{"formula": "tetragonal hafnium iron germanide HfFeGe (001)", "sg": "I4/mmm", "case": "6.6 Å thick film", "xc": "DFT (r2SCAN)", "work function [eV]": 3.41}
{"formula": "VRh4Pt4", "sg": "I4/mmm", "case": "(110) surface, 17.3 Å film", "xc": "hybrid DFT (HSE06)", "work function [eV]": 5.14}
{"formula": "RuSbAs", "sg": "P21/c", "case": "(010) surface, 16.1 Å film", "xc": "DFT (PBEsol)", "surface energy [J/m2]": 1.43}
{"formula": "potassium lithium sulfide KLiS", "case": "slab cut parallel to the (100) plane, thickness ≈ 13 Å", "xc": "SCAN+rVV10", "theoretical band gap [eV]": 3.01}
{"formula": "tetragonal HfO2", "xc": "DFT (r2SCAN)", "remark": "doubtful: two programs disagree under PBEsol", "mean distance to the nearest neighbour [Å]": 2.051, "mean distance from Hf to its 4 nearest neighbours [Å]": 2.051}
{"formula": "trigonal SbTe", "sg": "P-3m1", "case": "rhenium at the antimony position (ReSb) (site 2 of 3), 1/18 substitution", "xc": "r2SCAN+rVV10", "theoretical gap between filled and empty levels [eV]": 0.000}
{"formula": "trigonal iridium bismuth oxide Ir2BiO6 (11-20)", "sg": "P-31m", "case": "10.6 Å thick film", "xc": "HISS", "remark": "not the ground state", "largest spin moment on one atom [μB]": 0.927}
{"formula": "Hf2NbMoC4", "sg": "R3m", "case": "(11-20) surface, 4.8 Å film", "xc": "AM05", "work function [eV]": 3.58}
{"formula": "orthorhombic copper tin sulfide Cu2SnS3 (010)", "sg": "Imm2", "case": "22.8 Å thick film", "xc": "r2SCAN-L", "density of states within about 0.2 eV of the Fermi level [states/eV per atom]": 0.042}
{"formula": "tetragonal hafnium iron germanide HfFe4Ge6 (100)", "sg": "I-42m", "case": "9.1 Å thick film", "xc": "r2SCAN+rVV10", "remark": "doubtful: it includes the strain energy of another functional's geometry", "surface energy [J/m2]": 1.83}
{"formula": "monoclinic Ti3Br5Cl", "sg": "Cm", "xc": "rev-vdW-DF2", "remark": "doubtful: it relaxed to a cell whose proportions differ from the given one's by over 8%", "formation energy [eV/atom]": -1.46}
{"formula": "tetragonal lanthanum nickel gold antimonide La2Ni4AuSb3", "sg": "P-4m2", "xc": "DFT (r2SCAN)", "density of states within about 0.4 eV of the Fermi level [states/eV per atom]": 0.548}
{"formula": "monoclinic CsUO3Br", "sg": "P21/m", "xc": "DFT (r2SCAN)", "mean electronic relative permittivity": 3.450, "long-wavelength refractive index (mean over directions)": 1.857}
{"formula": "tetragonal Ru-Co-Pt-Al compound Ru2Co2PtAl5", "sg": "P4mm", "case": "neutral cobalt-site vacancy (VCo) (14-fold site), 40 atoms/cell", "xc": "DFT (r2SCAN)", "density of states within about 0.4 eV of the Fermi level [states/eV per atom]": 0.424, "spin polarisation near the Fermi level [%]": 0.19}
{"formula": "tetragonal manganese zirconium germanide Mn2ZrGe2", "sg": "I4/mmm", "xc": "r2SCAN+rVV10", "density of states within about 0.2 eV of the Fermi level [states/eV per atom]": 0.469, "spin polarisation near the Fermi level [%]": 3.13, "largest spin moment on one atom [μB]": 2.707}
{"formula": "wurtzite CdTe", "case": "copper at the cadmium position (CuCd), 1/18 substitution", "xc": "hybrid DFT (HSE06)", "theoretical widest gap near the Fermi level [eV]": 1.476, "theoretical gap between filled and empty levels [eV]": 0.000, "observed": "CdTe (wurtzite, P63mc): band gap = 1.53 eV (nanostructure, micro-photoluminescence)"}
{"formula": "tetragonal Zr-Rh-Al compound ZrRh5Al4", "sg": "P4/mmm", "xc": "hybrid DFT (HSE06)", "remark": "doubtful: it includes the strain energy of another functional's geometry", "formation energy [eV/atom]": -1.28}
{"formula": "tetragonal dysprosium copper arsenide DyCuAs2", "sg": "P4/nmm", "xc": "PBEsol+SOC", "largest spin moment on one atom [μB]": 4.605, "largest orbital moment on one atom, in size [μB]": 2.981, "observed": "ordered moment = 10 μB (for Dy, give or take 1, at 2.5 K, by neutron diffraction, on a polycrystal)"}
{"formula": "inverse perovskite Ba3GeO (100)", "sg": "Pnma", "case": "3.8 Å thick film", "xc": "hybrid DFT (HSE06)", "ionization energy [eV]": 2.17}
{"formula": "orthorhombic Nb-Al compound Nb2Al3", "sg": "Fdd2", "case": "zinc at the aluminum position (ZnAl) (10-fold site), 1/18 substitution", "xc": "DFT (LDA)", "density of states within about 0.4 eV of the Fermi level [states/eV per atom]": 0.524}
{"formula": "orthorhombic indium mercury selenide In4HgSe3", "sg": "Pmn21", "case": "neutral mercury-on-indium antisite (HgIn) (site 1 of 3), 32 atoms/cell", "xc": "DFT (PBEsol)", "density of states within about 0.4 eV of the Fermi level [states/eV per atom]": 0.284}
{"formula": "cubic TiSiO4", "sg": "F-43m", "xc": "hybrid DFT (HSE06)", "theoretical widest gap near the Fermi level [eV]": 5.846, "theoretical gap between filled and empty levels [eV]": 5.846}
{"formula": "tetragonal PH4Br", "sg": "P4/nmm", "case": "2D sheet, 3-layer slab", "xc": "PBEsol+D3(BJ)", "remark": "doubtful", "mean electron effective mass [m_e]": 0.55}
{"formula": "tetragonal zirconium nickel silicide ZrNi5Si", "sg": "P4/mmm", "case": "iron at the nickel position (FeNi) (12-fold site), 1/20 substitution", "xc": "DFT (r2SCAN)", "substitution energy [eV]": 1.10}